Simulation summary

* WSBr2I2 (P1): MS-B86bl theoretical bandgap energy 0.82 eV
* CdI2-type silicon disulfide: PET-OMat-S+D3(BJ) (machine-learned potential) cell volume per atom 18.0 Å³/atom; vs expt.: SiS2 (I-42d): volume 21.34 Å³/atom (diffraction)
* trigonal RuCo2NiSi2 (P3m1, No. 156): r2SCAN (remark: doubtful) C44 60.74 GPa, μ_orb of the most magnetic element 0.023 μ_B, isotropic Poisson ratio (VRH) 0.379, longitudinal wave velocity of the polycrystalline aggregate 6.185 km/s, shear sound speed (polycrystalline) 2.729 km/s, θ_D from elastic constants 410.4 K
* TaCo6Ti5 (Cmmm): PBEsol magnetization M 0.36 μB per atom
* monoclinic Hf3PtS4Te4 (P2/m, No. 10): MVS average DOS within approximately ±0.4 eV of the Fermi level 0.230 states/eV per atom
* hexagonal NbMnGa (P63/mmc, No. 194): MACE-MPA-0 (machine-learned potential) C44 52.32 GPa, isotropic Poisson ratio (VRH) 0.307, longitudinal wave velocity of the polycrystalline aggregate 5.308 km/s, shear sound speed (polycrystalline) 2.801 km/s, θ_D from elastic constants 376.2 K
* tetragonal Y2O (I41/amd, No. 141): PBEsol average DOS within approximately ±0.2 eV of the Fermi level 0.689 states/eV per atom
* hexagonal NbSi (P63/mmc, No. 194): LDA average DOS within approximately ±0.4 eV of the Fermi level 0.611 states/eV per atom
* monoclinic VFe2Pt2 (C2/m, No. 12): PET-OMat-S (machine-learned potential) Hill-averaged shear modulus G_H 62.91 GPa, Young's modulus E in the Hill approximation 166.1 GPa, isotropic Poisson ratio (VRH) 0.320, longitudinal wave velocity of the polycrystalline aggregate 4.196 km/s, shear sound speed (polycrystalline) 2.159 km/s, θ_D from elastic constants 301.6 K
* tetragonal CrPd8 (I4/mmm, No. 139), spins alternating (001) planes: r2SCAN (remark: doubtful: it includes the strain energy of another functional's geometry) energy relative to the FM-initialized state -11.99 meV per Cr atom
* hexagonal YRu3B2 (P6/mmm, No. 191): MS-B86bl average DOS within approximately ±0.2 eV of the Fermi level 0.643 states/eV per atom
* tetragonal GdPtSi (I41md, No. 109): r2SCAN magnetization M 2.41 μB per atom
* Sb2STe2 (R-3m): GAM (remark: doubtful: it includes the strain energy of another functional's geometry) enthalpy of formation -0.03 eV atom⁻¹
* orthorhombic Zr2NbRh2 (Immm, No. 71): PBEsol average DOS within approximately ±0.2 eV of the Fermi level 0.939 states/eV per atom, Hill-averaged shear modulus G_H 39.70 GPa, Young's modulus E in the Hill approximation 110.6 GPa, isotropic Poisson ratio (VRH) 0.393, longitudinal wave velocity of the polycrystalline aggregate 5.103 km/s, shear sound speed (polycrystalline) 2.140 km/s
* monoclinic VCo3Pd2 (C2/m, No. 12), on the lattice of VCo3Ni2: PBEsol mean nearest-neighbor separation 2.427 angstrom, mean distance d_avg of the 12 nearest atoms from the Pd site 2.467 angstrom
* Nb2WHfO8 (Cmmm): WC average DOS within approximately ±0.4 eV of the Fermi level 0.487 states/eV per atom